## chalcopyrite silver gallium ditelluride
r²SCAN+rVV10 results
energy of formation: -0.30 eV/atom
experiment: formation enthalpy = -140.2 kJ/mol

## Li2SbSe3 (P-1)
r2SCAN results
energy of formation: -0.81 eV/atom

## magnesium metaborate (MgB2O4) (Pbcn)
r2SCAN results
energy of formation: -2.69 eV/atom

## Ag6NiF12 (R-3), (01-12) slab
r2SCAN results
work function: 6.58 eV

## CsCaBi (P4/nmm)
r2SCAN results
energy of formation: -0.93 eV/atom

## Ca2Zn3Sn6 (Cmcm)
r2SCAN results
volume: 24.6 Å³/atom

## Li3BiZn2O6 (C2/m)
HSE06 results
computed least direct gap: 3.21 eV
computed band gap with spin-orbit coupling: 3.14 eV

## Li2Cu5Si4O14 (P-1)
r²SCAN+U+rVV10 results
volume: 10.6 Å³/atom
experiment: volume = 10.82 Å³/atom (diffraction)